{"formula": "Hg1 K2 P2 Rb2", "sg": "R-3m, rhombohedral", "xc": "DFT (PBEsol)", "effective mass of electrons [m_0]": 0.29}
{"formula": "N4 Zr3", "sg": "Pnma, orthorhombic", "xc": "MS-B86bl", "remark": "doubtful: it includes the strain energy of another functional's geometry", "formation energy [eV atom⁻¹]": -1.5}
{"formula": "RbAg3Te2", "sg": "P-3m1", "case": "-0.8% biaxial strain in the (0001) plane", "xc": "r2SCAN+D4", "strain energy [meV atom⁻¹]": 0.370, "mean biaxial stress (tension positive) [GPa]": -0.214}
{"formula": "NaNbSe3", "sg": "R-3", "xc": "r2SCAN meta-GGA", "formation energy [eV atom⁻¹]": -1.0}
{"formula": "Al3 In1 O6", "sg": "R-3, rhombohedral", "xc": "PET-MAD-S 1.6 (machine-learned potential)", "G_Hill [GPa]": 114.8, "Young's modulus E in the Hill approximation [GPa]": 287.7, "elastic modulus C11 [GPa]": 431.2, "elastic modulus C12 [GPa]": 145.1, "elastic modulus C13 [GPa]": 76.76, "elastic modulus C33 [GPa]": 324.8}
{"formula": "Rb2InBiBr6", "sg": "R3", "xc": "DFT (PBEsol)", "remark": "doubtful", "average high-frequency dielectric constant": 5.341, "static refractive index n(0) averaged over directions": 2.311}
{"formula": "F2 Fe2 O1 Pb2 S2", "sg": "I4/mmm, tetragonal", "case": "external pressure of 6 GPa", "xc": "AM05", "N(E) within ~0.2 eV of EF [states/eV per atom]": 0.522, "spin polarisation in the vicinity of the Fermi level [%]": -41.60, "largest atomic spin magnetic moment [μ_B]": 3.178}
{"formula": "AgHg2BSe4", "sg": "I-4", "case": "-0.8% biaxial strain in the (001) plane", "xc": "r2SCAN meta-GGA", "a-axis lattice constant [angstrom]": 5.762, "length of lattice vector c [angstrom]": 11.57, "mass per unit volume [g/cc]": 7.223, "average nearest-neighbor distance ⟨dNN⟩ [angstrom]": 2.299, "minimum first-shell coordination distance d_min of Hg [angstrom]": 2.675, "largest Hg–ligand distance in the first coordination shell [angstrom]": 2.717}
{"formula": "Ga2AlN3", "sg": "I-4m2", "case": "-1.5% biaxial strain in the (110) plane", "xc": "DD-RSH-CAM", "calculated smallest direct gap [eV]": 4.389, "expt.": "Ga2AlN3 (alloy, P63mc): band gap = 4.09 eV (film, photoluminescence peak)"}
{"formula": "Hf1 Ni1 Ru1 Si2", "sg": "I-4m2, tetragonal", "xc": "MACE-MPA-0 (machine-learned potential)", "V/N [Å³ per atom]": 15}
{"formula": "As4 Ca1 Mg5", "sg": "P-3m1, trigonal", "case": "biaxial ε∥ = -1.5%, (10-10) plane", "xc": "optB88-vdW", "V/N [Å³ per atom]": 22}
{"formula": "O1 S1 Zn2", "sg": "I-42d, tetragonal", "xc": "DFT (PBEsol)", "V/N [Å³ per atom]": 15}
{"formula": "Hf3Fe2CoPt6", "sg": "C2/m", "xc": "MACE-MPA-0 (machine-learned potential)", "bulk modulus K [GPa]": 236}
{"formula": "HfTeSe", "sg": "C2/m", "case": "at 2 GPa", "xc": "SCAN+rVV10", "V/N [Å³ per atom]": 26}
{"formula": "Pb6 S5 Te1", "sg": "C2/m, monoclinic", "xc": "HSE06 hybrid DFT", "wavenumber of the lowest-lying optical phonon at the Brillouin zone centre (negative if imaginary) [cm^-1]": -39.85}
{"formula": "Br1 H1 Tl1", "sg": "Immm, orthorhombic", "xc": "PET-OMat-S (machine-learned potential)", "wavenumber of the lowest-lying optical phonon at the Brillouin zone centre (negative if imaginary) [cm^-1]": -188.3}